Computed values

We ran DFT (LDA) on a (11-20) film of TlCdInBr6 (thickness t ≈ 10 Å) and found that its ionisation energy is 6.99 eV. We ran DFT (LDA) on the (11-20) surface of KInSbH in R3m (11.3 Å film) and found that its ionisation energy is 4.04 eV. When the (11-20) surface of RbNaTlBi in R3m (t_film = 5.3 Å) is calculated with DFT-PBEsol, the ionisation energy is 2.43 eV. We ran DFT-r2SCAN on the (010) surface of InMnF3 in Ama2 (t_film = 13.5 Å) (remark: not the ground state) and found that its ionisation energy is 4.81 eV. We ran HSE06+D3 on a sheet of Sb6S4Te5 in C2/m (1L nanosheet) and found that its ionisation energy is 5.60 eV. When the (11-20) surface of ordered Mg0.4Cd0.6S0.8Te0.2 in R3m (t_film = 6.3 Å) is calculated with DFT-r2SCAN, the ionisation energy is 5.91 eV. We ran r²SCAN+D3(BJ)-ATM on the (11-20) surface of ordered ZnS0.75Te0.25 in R3m (t_film = 9.8 Å) and found that its ionisation energy is 5.53 eV. We ran DFT-PBEsol on the (100) surface of ordered Cs0.5Rb0.5HCl2 in I422 (t_film = 3.6 Å) and found that its ionisation energy is 6.91 eV. We ran DFT-r2SCAN on the (100) surface of tetragonal potassium borohydride (t_film = 9.3 Å) and found that its ionisation energy is 6.78 eV. When a sheet of Pb2ZnO2Cl2 in C2/m (1L nanosheet) is calculated with TASK, the ionisation energy is 5.98 eV. When the (101) surface of TlAlPo2 in I4/mcm (t_film = 10.7 Å) is calculated with DFT-PBEsol, the ionisation energy is 4.60 eV. When the (100) surface of Hg3Zn2Te5 in Imm2 (4.5 Å film) is calculated with r²SCAN+D4, the ionisation energy is 5.36 eV. We ran MS1 on the (010) surface of ordered Ga0.4Al0.6P0.8As0.2 in Imm2 (t_film = 5.8 Å) (remark: doubtful: the cell isn't fully relaxed) and found that its ionisation energy is 5.70 eV. We ran DFT-PBEsol on the (110) surface of SnGe2 in Imma (H-capped slab of thickness 11.9 Å) and found that its ionisation energy is 4.53 eV. We ran DFT-HSE06 on the (110) surface of AuAlS2 in P2/c (6.3 Å film) and found that its ionisation energy is 7.33 eV. We ran PBEsol+D3(BJ) on the (010) surface of RbCaBrI2 in P21/m (t_film = 9.2 Å) and found that its ionisation energy is 5.74 eV. When a sheet of orthorhombic germanium monosulfide (1L nanosheet) is calculated with rev-vdW-DF2 (remark: doubtful: it relaxed to a cell whose proportions differ from the given one's by over 8%), the ionisation energy is 5.11 eV. Experiment gives GeS (orthorhombic (GeS-type, Pnma)) an ionisation energy of 5.7 eV (photoemission). When the (11-20) surface of TaTi2O6 in P-31m (t_film = 5.0 Å) is calculated with DFT-PBEsol, the ionisation energy is 4.41 eV. When the (110) surface of Cs2InCrI6 in Fm-3m (t_film = 8.3 Å) is calculated with DFT-HSE06 (remark: not the ground state), the ionisation energy is 6.27 eV. We ran TASK on a sheet of AuInTe2 in Pccm (2-layer) and found that its ionisation energy is 5.70 eV. We ran HISS on a (010) film of ordered Mg0.2Cd0.8Se (slab thickness ca. 9 Å, Miller indices {110} in the underlying cubic lattice, Te substitution at the outermost Se positions) and found that its ionisation energy is 6.08 eV. We ran DFT-PBEsol on a (11-20) film of BaCdOS (slab thickness of about 8 Å, indexed in the ordered cell, Ba atoms nearest the surface replaced with Ca) and found that its ionisation energy is 5.42 eV. We ran mTASK on the (100) surface of Al2BP3 in Imm2 (t_film = 9.0 Å) and found that its ionisation energy is 5.75 eV. We ran WC on the (100) surface of ordered PbS0.2Se0.8 in I4/m (t_film = 9.6 Å) and found that its ionisation energy is 4.59 eV. When the (010) surface of Sc2S2Te in Immm (t_film = 7.6 Å) is calculated with DFT-PBEsol, the ionisation energy is 5.33 eV. When the (10-11) surface of SrMg2As2 in P-3m1 (t_film = 10.1 Å) is calculated with HISS, the ionisation energy is 4.36 eV. We ran DFT-HSE06 on the (010) surface of ordered AgCl0.5Br0.5 in Fmm2 (t_film = 5.9 Å) and found that its ionisation energy is 6.87 eV. When the (010) surface of K2Ag2GeSe4 in Fddd (t_film = 10.2 Å) is calculated with DFT-PBEsol, the ionisation energy is 5.09 eV. We ran DFT-r2SCAN on the (100) surface of Mg2ZnSSe2 in Cmc21 (t_film = 6.2 Å) and found that its ionisation energy is 6.02 eV. We ran DFT-r2SCAN on the (11-20) surface of wurtzite AlP in P63mc (7.7 Å film) and found that its ionisation energy is 6.12 eV. We ran DFT (LDA) on the (110) surface of RbKS in Pnma (t_film = 10.6 Å) and found that its ionisation energy is 2.85 eV. When a sheet of γ-indium monoselenide in R3m (3-layer) is calculated with r²SCAN+rVV10, the ionisation energy is 5.77 eV.